Simulation summary

Calculations on IrLi<sub>2</sub>AgH<sub>6</sub> (space group P-3m1, no. 164) (biaxial ε<sub>∥</sub> = -1%, (0001) plane) with AM05 yield a theoretical lowest direct band-gap energy E<sub>dir</sub> of 2.453 eV.
Calculations on Bi<sub>2</sub>Sb<sub>4</sub>Se<sub>9</sub> (space group P-1, no. 2) with HSE06+D3(BJ) yield a theoretical lowest direct band-gap energy E<sub>dir</sub> of 0.490 eV and a hole eff. mass (directional harmonic avg.) of 0.236 m_0.
Calculations on TiS3 (space group P21/m) (+5.4% shear strain between [100] and [010]) with rev-vdW-DF2 (remark: doubtful: the gap is so narrow that the bands may be crossed or inverted) yield a theoretical lowest direct band-gap energy E<sub>dir</sub> of 0.125 eV. In experiments on unstrained TiS3 (P21/m), the band gap is 0.9 eV (77 K, photocurrent spectroscopy).
Calculations on ordered Cd<sub>0.4</sub>Zn<sub>0.6</sub>Te<sub>0.1</sub>S<sub>0.3</sub>Se<sub>0.6</sub> (space group Pm, no. 6) with HSE06 yield a theoretical lowest direct band-gap energy E<sub>dir</sub> of 1.828 eV.
With DD-r²SCANH, we obtain for 4H-silicon carbide (space group P6<sub>3</sub>mc, no. 186) (+3.6% shear, axes [1-100] and [0001]) a theoretical lowest direct band-gap energy E<sub>dir</sub> of 4.618 eV. In the lab, unstrained SiC (3C, F-43m) shows a smallest direct gap of 6.0 eV (298 K).
Calculations on ScLaSrO<sub>4</sub> (space group I4mm, no. 107) with HSE06 yield a theoretical lowest direct band-gap energy E<sub>dir</sub> of 4.875 eV.
Calculations on strontium orthovanadate (space group R-3m, no. 166) (biaxial ε<sub>∥</sub> = +1.5%, (0001) plane) with B1WC yield a theoretical lowest direct band-gap energy E<sub>dir</sub> of 5.363 eV. Experiment gives unstrained Sr3V2O8 (rhombohedral, R-3m) an optical gap of 3.85 eV (fundamental absorption boundary, optical absorption).
Calculations on magnesium aluminate spinel (space group Fd-3m, no. 227) (+0.75% uniaxial strain parallel to [111]) with r²SCAN-L yield a theoretical lowest direct band-gap energy E<sub>dir</sub> of 5.768 eV.
Calculations on scheelite-type yttrium orthovanadate (biaxial ε<sub>∥</sub> = +1.2%, (100) plane) with RS-DDH yield a theoretical lowest direct band-gap energy E<sub>dir</sub> of 4.814 eV. Experimentally, unstrained YVO4 (I41/amd) has a band gap of 3.78 eV (optical absorption).
Calculations on ordered In<sub>0.2</sub>Ga<sub>0.8</sub>Sb (space group Cm, no. 8) with HSE06 yield a theoretical lowest direct band-gap energy E<sub>dir</sub> of 0.570 eV.
Calculations on WTiRb<sub>2</sub>N<sub>4</sub> (space group I-4, no. 82) with MS-PBEl yield a theoretical lowest direct band-gap energy E<sub>dir</sub> of 1.943 eV.
Calculations on CBrN (space group P4/nmm) with HSE06+D3 yield a theoretical lowest direct band-gap energy E<sub>dir</sub> of 6.761 eV.
Calculations on TiGa<sub>4</sub>O<sub>8</sub> (space group C2/m, no. 12) with SG4 yield a theoretical lowest direct band-gap energy E<sub>dir</sub> of 2.536 eV.
With HSE06, we obtain for NaCuCdS2 (space group P3m1) (at 1.5 GPa) a theoretical lowest direct band-gap energy E<sub>dir</sub> of 1.314 eV.
With DSH, we obtain for β-CuCNS (space group R3m) (-1.6% uniaxial strain along [11-20]) a theoretical lowest direct band-gap energy E<sub>dir</sub> of 4.821 eV. As measured, CuCNS (rhombohedral beta-CuCNS, R3m) has a smallest direct gap of 3.84 eV (film, UV-vis absorption).
Calculations on HfAg<sub>2</sub>Rb<sub>2</sub>O<sub>4</sub> (space group C222, no. 21) with HSE06 yield a theoretical lowest direct band-gap energy E<sub>dir</sub> of 2.776 eV and a hole eff. mass (directional harmonic avg.) of 1.417 m_0.